{"compound": "VRhGa2", "space_group": "P21", "method": "r2SCAN", "theoretical E_gap [eV]": 0.0}
{"compound": "In2TeSe5", "space_group": "P1", "method": "r2SCAN+rVV10", "theoretical E_gap [eV]": 0.3}
{"compound": "molybdenum oxytrichloride (MoOCl3)", "space_group": "P-421m", "method": "HSE06", "theoretical E_gap [eV]": 2.4}
{"compound": "RbAu", "space_group": "Fm-3m", "system": "start: HSE06", "method": "GW (G₀W₀@HSE06)", "theoretical E_gap [eV]": 4.1}
{"compound": "GaTi2TaO8", "space_group": "Pc", "method": "r2SCANh", "theoretical E_gap [eV]": 4.4}
{"compound": "BaCaSn", "space_group": "Pnma", "method": "HSE06 with spin-orbit coupling", "theoretical E_gap [eV]": 0.6}
{"compound": "Li2ZnS2", "space_group": "P3m1", "system": "no spin", "method": "r2SCAN", "theoretical E_gap [eV]": 2.8}
{"compound": "Rh5As2", "space_group": "R-3", "method": "r2SCAN+rVV10", "theoretical E_gap [eV]": 0.0}
{"compound": "Na2Mn3SiO6", "space_group": "P31m", "method": "r2SCAN+U", "theoretical E_gap [eV]": 2.0}
{"compound": "Bi2Ge2Te2Se3", "space_group": "P-3m1", "method": "vdW-DF3-opt2", "theoretical E_gap [eV]": 0.1}
{"compound": "BaAg2O2", "space_group": "I41/amd", "method": "HSE06", "theoretical E_gap [eV]": 3.1}
{"compound": "LaZrO2", "space_group": "Fd-3m", "method": "r2SCAN", "theoretical E_gap [eV]": 0.0}
{"compound": "NiPtF6", "space_group": "Fm-3m", "method": "HSE06", "theoretical E_gap [eV]": 3.7}
{"compound": "Ti2Co3CuGa2", "space_group": "P4/nmm", "method": "PBEsol", "theoretical E_gap [eV]": 0.0}
{"compound": "CaLuAgTe3", "space_group": "P21/m", "method": "an optimally tuned hybrid with spin-orbit coupling", "theoretical E_gap [eV]": 1.4}
{"compound": "Zn2O", "space_group": "P63mc", "method": "r2SCAN", "theoretical E_gap [eV]": 0.0}
{"compound": "Y8MnFe4Sc3O24", "space_group": "Cc", "method": "HSE06", "theoretical E_gap [eV]": 2.9}
{"compound": "orthorhombic SrPbO3", "space_group": "Pnma", "method": "HSE06", "theoretical E_gap [eV]": 1.4, "measured": "band gap 1.76 eV (optical)"}
{"compound": "Pt2GeSi", "space_group": "Pmn21", "method": "r2SCAN", "theoretical E_gap [eV]": 0.0}
{"compound": "Cs5Ge2TeS6", "space_group": "C2/m", "method": "DD-r2SCANH with spin-orbit coupling", "theoretical E_gap [eV]": 2.8}
{"compound": "Y2CrZrO6", "space_group": "P21/c", "method": "r2SCAN", "theoretical E_gap [eV]": 0.7}
{"compound": "Sn2TcO6", "space_group": "Pbcn", "method": "HSE06", "theoretical E_gap [eV]": 2.9}
{"compound": "Cs3LiGe4", "space_group": "Pnma", "method": "HSE06", "theoretical E_gap [eV]": 1.6}
{"compound": "Co2Sb2O5", "space_group": "C2/c", "method": "r2SCAN+U+rVV10", "theoretical E_gap [eV]": 3.0}